Formula & Symmetry & Case & Method & Remark & Result & lab value \\
\hline
RhSn2 & I4/mcm & - & SCAN & - & formation energy -0.4 eV/atom & - \\
orthoferrite FeO$_{3}$Sm & Pnma & - & r2SCAN+D4 & - & volume 12 Å³/atom & volume = 11.63 Å³/atom (diffraction) \\
monoclinic Ga$_{2}$Se$_{3}$ & - & - & B3LYP & - & lattice constant a 6.889 Å; lattice constant b 12.171 Å; lattice constant c 6.829 Å; cell angle β 108.43 degrees & a = 6.661, b = 11.652, c = 6.649 Å (X-ray powder diffraction, on the paper's own axes) \\
FePS3 & C2/m & on the r2SCAN+rVV10 structure & HSE06 & - & calculated band gap 2.6 eV & - \\
NdTe$_{2}$ & P4/nmm & - & PBE+D3 & - & volume 30 Å³/atom & volume = 29.30 Å³/atom (diffraction) \\
rock-salt SSr & - & - & BLYP & without LO-TO splitting & highest zone-center phonon frequency 161 cm-1 & zone-centre TO phonon = 194 cm⁻¹ (NaCl type) \\
FeHoO$_{3}$ & Pnma & - & BLYP & in its own antiferromagnetic order; 4f moments left out & net magnetic moment 0.0 μB/atom & saturation moment per atom = 0.0082 μB (orthoferrite, in a saturating field, weak ferromagnetic moment of canted antiferromagnet) \\
TaPt3 & P21/m & - & r²SCAN & - & formation energy -0.8 eV/atom & - \\
zinc-blende AlP & F-43m & - & optB88-vdW & without LO-TO splitting & highest zone-center phonon frequency 429 cm-1 & zone-centre TO phonon = 54.6 meV, or 440 cm⁻¹ (300 K) \\
Ag$_{3}$O$_{4}$P & P-43n & - & r2SCAN+rVV10 & - & cohesive energy 4.30 eV per atom & - \\
NaCl-type NNd & - & - & r2SCAN+rVV10 & - & formation energy -1.7 eV/atom & formation enthalpy = -327 kJ/mol (rock salt) \\
Ni3S4 & Fd-3m & - & PET-OMATPES (a learned potential that was trained on r2SCAN), at its own relaxed structure and not DFT's & - & volume 15 Å³/atom & volume = 16.05 Å³/atom (diffraction) \\
tetragonal BaC2 & I4/mmm & - & HSE06 & - & calculated band gap 2.9 eV & - \\
cubic F$_{2}$Sr & Fm-3m & - & optB86b-vdW & - & isotropic shear modulus 34.2 GPa; isotropic Young's modulus 88.4 GPa; isotropic Poisson's ratio 0.294; elastic constant C11 123 GPa; elastic constant C12 45.7 GPa; elastic constant C13 45.7 GPa & shear modulus = 35 GPa (298 K, ultrasonic pulse superposition), Young's modulus = 90 GPa (cubic, polycrystal, 293 K, isotropic average from single-crystal data), Poisson's ratio = 0.29 (cubic, 293 K, polycrystal average from single-crystal data), C11 = 123.5 GPa (fluorite, single crystal, 300 K, ultrasonic), C12 = 45 GPa (single crystal) \\
BKO$_{2}$ & R-3c & - & PBE & - & volume 15 Å³/atom & volume = 14.37 Å³/atom (diffraction) \\
antifluorite Li$_{2}$S & Fm-3m & - & vdW-DF3-opt2 & - & lattice constant a 5.664 Å & a = 5.72 Å (anti-fluorite, 298 K) \\
BaEr$_{2}$O$_{5}$Zn & Pnma & - & revPBE & 4f levels left out & calculated least direct gap 3.09 eV & - \\
La$_{10}$OSe$_{14}$ & I4$_{1}$/acd & - & HSE06+D3 & - & lattice constant a 15.677 Å; lattice constant c 20.717 Å & a = 15.92, c = 21.065 Å (293 K, diffraction) \\
Co2SiO4 & Pnma & - & PBE & - & lattice constant a 10.194 Å; lattice constant b 5.993 Å; lattice constant c 4.853 Å & a = 10.328, b = 6.019, c = 4.782 Å (diffraction, on the paper's own axes) \\
CsCl-type BrCs & Pm-3m & - & BLYP & - & elastic constant C33 23.7 GPa; elastic constant C44 2.4 GPa; elastic constant C66 2.4 GPa & C44 = 7.5 GPa (CsCl structure, single crystal, 298 K, adiabatic, ultrasonic) \\
B2 ClCs & - & - & r²SCAN & - & elastic constant C33 37.1 GPa; elastic constant C44 9.0 GPa; elastic constant C66 9.0 GPa & C44 = 8.17 GPa (single crystal, 286 K) \\
CuInTe2 & I-42d & - & optB88-vdW & - & lattice constant a 6.285 Å; lattice constant c 12.620 Å & a = 6.179, c = 12.365 Å (chalcopyrite, 298 K) \\
As$_{2}$Fe$_{2}$Sr & I4/mmm & - & BEEF-vdW & - & lattice constant a 3.988 Å; lattice constant c 12.379 Å & a = 3.926, c = 12.375 Å (tetragonal ThCr2Si2 type, powder X-ray diffraction) \\
CNb$_{2}$Sn MAX phase & - & - & PBE+D3 & - & bulk modulus 177 GPa & bulk modulus = 180 GPa (MAX phase) \\
B2 HfRu & Pm-3m & - & optB86b-vdW & - & volume 17 Å³/atom & volume = 16.90 Å³/atom (diffraction) \\
tetragonal Si$_{3}$V$_{5}$ & - & - & r2SCANh & - & lattice constant a 9.314 Å; lattice constant c 4.681 Å & a = 9.428, c = 4.755 Å (tetragonal) \\
cubic MoNa$_{2}$O$_{4}$ & - & - & r²SCAN & - & formation energy -2.2 eV/atom & formation enthalpy = -364 kcal/mol (298 K) \\
Cu3Au-type Cu$_{3}$Pd & - & - & r²SCAN & - & lattice constant a 3.671 Å & a = 3.662 Å (α', ordered Cu3Au type) \\
monoclinic MgO$_{4}$W & - & - & r2SCANh & - & calculated least direct gap 4.77 eV & optical gap = 4.17 eV (at an unstated temperature, by ultraviolet–visible spectroscopy, on a sample made by solid-state reaction) \\
wurtzite SZn & P6$_{3}$mc & - & PBE0 & - & calculated band gap 4.0 eV & band gap = 3.91 eV (2H, 2 K, gap at Gamma) \\
pyrite-type PtSb2 & Pa-3 & - & OFR2 & - & isotropic shear modulus 68.8 GPa; isotropic Young's modulus 173 GPa; isotropic Poisson's ratio 0.260; elastic constant C11 245 GPa; elastic constant C12 58.1 GPa; elastic constant C13 58.1 GPa & C11 = 260 GPa (pyrite, single crystal, 298 K, ultrasonic pulse-echo), C12 = 68 GPa (pyrite, single crystal, 298 K, ultrasonic pulse-echo) \\
orthorhombic LaO$_{3}$Rh & - & - & r²SCAN & - & cohesive energy 5.96 eV per atom & - \\